Task: estimate the PW91 result for LaIn3 (Pm-3m).
Answer: average volume per atom 27.7 A^3/atom

Task: estimate the DFT-r2SCAN result for Ta2V3Si (P63/mmc).
Answer: average volume per atom 14.6 A^3/atom

Q: What does EAM (force field) give for CoPt2Cu (P2/m)?
A: The average volume per atom is 12.9 A^3/atom.

Q: What does WC give for ordered Al0.5Ga0.5P (P-4m2) (-3% biaxial strain in the (001) plane)?
A: The average volume per atom is 19.9 A^3/atom.

Q: What does rigid-ion Morse (force field) give for ordered Ge0.25Si0.75O2 (C2/m) (+1% uniaxial strain along [001])?
A: The average volume per atom is 8.7 A^3/atom.

Q: What does DFT-PBE give for Ca2MnP2 (Cm)?
A: The average volume per atom is 21.9 A^3/atom.

Task: estimate the revPBE+U result for LaB6 (Pm-3m).
Answer: average volume per atom 10.4 A^3/atom
Experimentally, LaB6 (Pm-3m) has a volume of 10.26 Å³/atom (diffraction).

Q: What does DFT-PBEsol give for ordered Sn0.5Ge0.5S (P4/mmm)?
A: The average volume per atom is 21.5 A^3/atom.

Task: estimate the DFT-PBEsol result for Ag2Mn3VO8 (R-3m).
Answer: average volume per atom 11.0 A^3/atom

Q: What does DFT-r2SCAN give for cubic lanthanum orthoferrite?
A: The average volume per atom is 11.8 A^3/atom.
In the lab, LaFeO3 (Pnma) shows a volume of 12.14 Å³/atom (275 K, diffraction).

Q: What does DFT-PBEsol give for chalcopyrite CuGaSe2 (I-42d) (at 2 GPa)?
A: The average volume per atom is 21.2 A^3/atom.
Measurements on CuGaSe2 (I-42d) at ambient pressure find a volume of 21.76 Å³/atom (293 K, diffraction).

Q: What does PET-MAD-S 1.6 (machine-learned potential) give for Cs2FCl (R-3m)?
A: The average volume per atom is 33.9 A^3/atom.